Computed values

Task: estimate the r2SCAN result for ZrTiPt in Imma, No. 74.
Answer: bulk resistivity at room temperature 56 uOhm cm

Q: What does vdW-DF2 give for ordered MoSe0.5Te1.5 in Pm, No. 6?
A: The mean atomic volume is 29 Å³ per atom.

Task: estimate the LDA result for InAl3N4 in R3m.
Answer: calculated direct gap Eg,dir 1.377 eV

Q: What does PBEsol+SOC give for Co4Al4SiGe3 in I4mm, No. 107?
A: The N(E) within ~0.4 eV of EF is 0.473 states/eV per atom, the highest spin moment of any atom is 0.452 Bohr magnetons and the maximum absolute site-resolved orbital moment m_orb is 0.022 Bohr magnetons.

Task: estimate the HSE06 result for SrGa4 in I4/mmm, No. 139.
Answer: mean atomic volume 21 Å³ per atom
When it is measured, the volume is 21.22 Å³/atom (120 K, diffraction).

Task: estimate the HSE06+D3(BJ) result for Sc2Te2S in R-3m, No. 166.
Answer: E_form -1.7 eV/atom

Task: estimate the r2SCAN result for AsTe2 in C2/m, No. 12.
Answer: minimum first-shell coordination distance d_min of Te 2.612 angstrom and first-shell Te bond distance (max.) 3.251 angstrom

Task: estimate the SevenNet-l3i5 (machine-learned potential) result for ScCuSi in P-62m, No. 189.
Answer: E_form -0.7 eV/atom

Task: estimate the LDA result for Ba3S2Se in P-3m1, No. 164 (remark: without LO-TO splitting).
Answer: maximum zone-center phonon frequency (no LO-TO splitting) 233 cm-1

Task: estimate the HSE06 result for Sr4GeTeI2 in P2/m (-3% uniaxial strain along [100]).
Answer: calculated direct gap Eg,dir 0.751 eV, strain energy 4.236 meV/atom and uniaxial tensile stress (negative in compression) -1.145 GPa

Task: estimate the r2SCAN result for KTlI2 in R3m, No. 160 (+1.5% uniaxial strain parallel to [11-20]).
Answer: calculated direct gap Eg,dir 3.300 eV

Q: What does r2SCAN give for Cs2SnF3Br in I4mm?
A: The E_form is -2.5 eV/atom.

Task: estimate the AK13 result for HfZr2PbO8 in I-42m, No. 121.
Answer: conduction-band effective mass 1.10 m₀

Task: estimate the PBEsol result for CdGaSbTe in R3m, No. 160 (remark: without LO-TO splitting).
Answer: maximum zone-center phonon frequency (no LO-TO splitting) 206 cm-1

Q: What does PET-OMat-S (machine-learned potential) give for WRuCo2 in P4/mmm, No. 123?
A: The second-order elastic constant C44 is 190.2 GPa, the ν (Hill average) is 0.267, the longitudinal wave speed cL in a polycrystal is 5.775 km s⁻¹, the speed of sound (shear waves, polycrystal) is 3.255 km s⁻¹ and the Debye temperature derived from elastic moduli is 463.5 K.

Q: What does r2SCAN+D3(BJ)-ATM+SOC give for Ti4IrAu in P4/mmm?
A: The N(E) within ~0.2 eV of EF is 0.451 states/eV per atom.